Simulation summary

Within GGA-PBE, Ga1 Li4 Pb1 Rh2 (space group No. 122) is found to have a volume of 15.0 Å³/atom. Be1 O8 V4 (space group No. 216) was studied in r2SCAN+U, where its volume equals 9.9 Å³/atom. Lu2 Se3 (space group No. 12) was studied in optB86b-vdW, where its volume equals 26.4 Å³/atom. Co1 Sc3 (space group No. 63) was studied in DFT-LDA, where its volume equals 18.6 Å³/atom. Li6 Lu1 Sb3 (space group No. 166) was studied in r²SCAN, where its volume equals 19.4 Å³/atom. Experiment gives MgAl2C2 (P-3m1) a volume of 11.49 Å³/atom (298 K, diffraction). T2-MgAl2C2 was studied in r²SCAN, where its volume equals 11.3 Å³/atom. I5 Mn1 W1 (space group No. 40) was studied in r2SCAN+U, where its volume equals 46.6 Å³/atom. Within GGA-PBEsol, CsBaPaO4 (space group I4mm) is found to have a volume of 19.4 Å³/atom. Within GGA-PBEsol, H7 La1 Mn1 Na1 (space group No. 113) is found to have a volume of 9.8 Å³/atom. Experiment gives CaCu3Mn4O12 (Im-3) a volume of 9.49 Å³/atom (diffraction). Within GGA-PBE, A-site-ordered perovskite CaCu3Mn4O12 is found to have a volume of 9.5 Å³/atom. NaMn2FeO4 (space group I-42m) was studied in r2SCAN+U, where its volume equals 13.2 Å³/atom. When As1 I3 (R-3) is measured, the volume is 40.19 Å³/atom (diffraction). Within r2SCAN+D4, As1 I3 (space group No. 173) is found to have a volume of 41.8 Å³/atom.